Computed values

When spinel Ni3O4 is calculated with GGA-PBE, the volume is 9.6 Å³ per atom.
We ran GGA-PBEsol on a sulfur-for-nitrogen substitution (SN) (site 1 of 2) in Sc2GaN3 in Immm (1 of 15 replaced) and found that its lattice constant a is 3.137 Å, its lattice constant b is 4.543 Å, its lattice constant c is 9.344 Å, its mean distance from the doped site to its 6 nearest neighbours is 2.433 Å and its change in volume per atom is 3.901 %.
When In2Ga2Se3Te in Pm is calculated with PBE+D3(BJ), the lowest optical phonon at the zone centre (negative if imaginary) is 42.05 cm⁻¹.
When the (010) surface plane of GaAl2As3 in Imm2 (18.1 Å thick) is calculated with GGA-PBE, the ionization potential is 5.15 eV.
When an isolated sheet of rhombohedral Bi2Se3 in R-3m (1 layer thick) is calculated with HSE06@PBE, the computed smallest direct gap is 1.764 eV. As measured, Bi2Se3 (tetradymite-type layered, R-3m) has an optical gap of 0.52 eV (few layers, film, 6 layers, optical absorption).
When GaAl3As2SbP in Pm is calculated with MS2, the computed band gap is 0.87 eV.
We ran PET-OMat-S (machine-learned potential) on the (101) surface plane of θ-Al2Cu (9.4 Å thick) and found that its surface energy is 1.06 J/m².
When a neutral oxygen self-interstitial (O_i) in Li2SiO3 in Cmc21 (48-atom supercell) is calculated with HSE06@PBE, the computed widest gap near the Fermi level is 6.507 eV and the computed gap between filled and empty levels is 6.507 eV.
We ran LDA on an isolated sheet of Bi2InSbTe6 in Pm (layer count 2) (remark: doubtful) and found that its ionization potential is 5.21 eV.
We ran r²SCAN+D3(BJ) on the (100) surface plane of Mg3RuC4 in Immm (6.8 Å thick) and found that its work function is 3.46 eV.
We ran GGA-PBEsol on a lithium-for-magnesium substitution (LiMg) in ordered Mg0.5Zn0.5O in R-3m (1 of 7 replaced) (remark: doubtful: the moment doesn't fit the electron count, so bands are partly filled on this k-mesh) and found that its net spin moment of the cell is 0.657 μB and its largest spin moment on one atom is 0.051 μB.
We ran GGA-PBEsol on a sheet of WTe2 and found that its lattice constant a is 3.487 Å, its mean distance to the nearest neighbour is 2.708 Å, its height between the outermost atoms is 3.622 Å and its mean distance from Te to its 3 nearest neighbours is 2.708 Å.
When an isolated sheet of As2Te3 in C2/m (layer count 3) is calculated with HSE06@PBE, the computed band gap is 0.85 eV. When bulk As2Te3 (C2/m) is measured, the band gap is 1.0 eV (298 K).
We ran r²SCAN on Cr3CuC in Pm-3m and found that its highest zone-centre vibration of the computed cell is 812.5 cm⁻¹.
We ran GGA-PBEsol on the (010) surface plane of ZrTaN2 in C2/m (4.6 Å thick) and found that its work function is 3.84 eV.
We ran r²SCAN on the (100) surface plane of SnSb in I-4m2 (8.9 Å thick) and found that its work function is 4.37 eV.
We ran GGA-PBE on an iron-for-zinc substitution (FeZn) (next to 3 S and 1 Se) in ordered ZnS0.5Se0.5 in P3m1 (biaxial ε∥ = +3% on (0001), doping level 1/18) and found that its lattice constant a is 4.067 Å, its lattice constant c is 6.371 Å, its mean distance from the doped site to its 4 nearest neighbours is 2.430 Å and its change in volume per atom is -0.164 %.
We ran GGA-PBE on an indium-for-silicon substitution (InSi) in zinc-blende Si0.5Ge0.5 (1 of 27 replaced) (remark: doubtful) and found that its substitution energy is 0.85 eV.
We ran LDA on an isolated sheet of rhombohedral SbI3 in R-3 (layer count 3) and found that its ionization potential is 6.16 eV.
We ran r²SCAN on an arsenic-for-sulfur substitution (AsS) in BaS2 in C2/c (25% As-doped) (remark: doubtful: the moment doesn't fit the electron count, so bands are partly filled on this k-mesh) and found that its net spin moment of the cell is 0.732 μB and its largest spin moment on one atom is 0.219 μB.
We ran LDA on the (001) surface of Zr3CN2 in Immm (9.9 Å film) and found that its density of states within about 0.2 eV of the Fermi level is 0.411 states/eV per atom.
When the (001) surface plane of alpha-PbO2-type SnO2 in Pbcn (5.3 Å thick) is calculated with HSE06@PBE, the electron affinity is 6.55 eV. Measurements on SnO2 (P42/mnm) find an electron affinity of 4.8 eV.
We ran GGA-PBE on the (100) surface of La2Sb in I4/mmm (7.0 Å film) and found that its density of states within about 0.2 eV of the Fermi level is 1.610 states/eV per atom.
When the (11-20) surface of NiFe in P-6m2 (6.3 Å film) is calculated with GGA-PBE, the surface energy is 2.18 J/m².